We ran SevenNet-l3i5 (machine-learned potential) on rhombohedral Ir2Pd3 (space group R-3m) and found that its elastic stiffness c44 is 47.58 GPa, its ν_VRH is 0.360, its isotropic aggregate VP is 4.426 km/s, its polycrystalline transverse sound velocity is 2.071 km/s and its Debye temperature from elastic wave velocities is 280.5 K. When ScCrO4 (space group I41/amd) is calculated with MACE-MPA-0 (machine-learned potential), the elastic stiffness c11 is 102.5 GPa, the elastic stiffness c12 is 181.3 GPa, the elastic stiffness c13 is 98.28 GPa, the elastic stiffness c33 is 281.7 GPa and the elastic stiffness c44 is 6.24 GPa. When the (100) monoclinic Pt4CuGa surface (space group C2/m) (11.0 Å film) is calculated with DFT-r2SCAN, the surface energy γ is 1.8 J m-2. When D024 TiPt3 (space group P63/mmc) is calculated with DFT-r2SCAN, the mean atomic volume is 15 Å^3/atom. Experiment gives TiPt3 (P-3m1) a volume of 14.61 Å³/atom (diffraction). We ran DFT-r2SCAN on triclinic In12C2PN3 (space group P1) and found that its DOS near EF (about ±0.4 eV) is 0.224 states/eV per atom and its energy relative to the composition-weighted average of In6CN2 and In6CP2 in their C2/m forms is 22.51 meV/atom. We ran r2SCAN+SOC on the (101) tetragonal Sc5ZrIn4 surface (space group P4/mmm) (9.7 Å film) and found that its DOS near EF (about ±0.2 eV) is 0.949 states/eV per atom. We ran BEEF-vdW on tetragonal Sc2ZrIr9 (space group P4/mmm) and found that its DOS near EF (about ±0.4 eV) is 0.891 states/eV per atom. We ran DFT (LDA) on the (010) monoclinic ordered LiBr0.5I0.5 surface (space group Cm) (4.3 Å film) and found that its E_vac − E_CBM is 1.9 eV. We ran DFT-HSE06 on a La dopant on an Y site (LaY) in CrB-type YSi (1 in 16) and found that its DOS near EF (about ±0.4 eV) is 0.427 states/eV per atom. We ran DFT-PBEsol on a P dopant on an O site (PO) in anticotunnite Li2O (1 in 16) and found that its calculated largest Eg near the Fermi energy is 3.803 eV and its calculated energy gap between occupied and unoccupied states is 0.357 eV. As measured, undoped Li2O (Fm-3m) has a band gap of 8.0 eV. We ran PET-OMAD-S (machine-learned potential) on orthorhombic Ti2NbGe6 (space group C222) and found that its Voigt–Reuss–Hill shear modulus is 89.01 GPa, its E_VRH is 216.4 GPa, its ν_VRH is 0.216, its isotropic aggregate VP is 5.769 km/s, its polycrystalline transverse sound velocity is 3.473 km/s and its Debye temperature from elastic wave velocities is 457.5 K. When Si substituting for Ge in YAlGeO5 (space group Pbam) (1 in 4) is calculated with BLYP (remark: doubtful: it includes the strain energy of another functional's geometry), the substitution energy E_sub is -3.4 eV.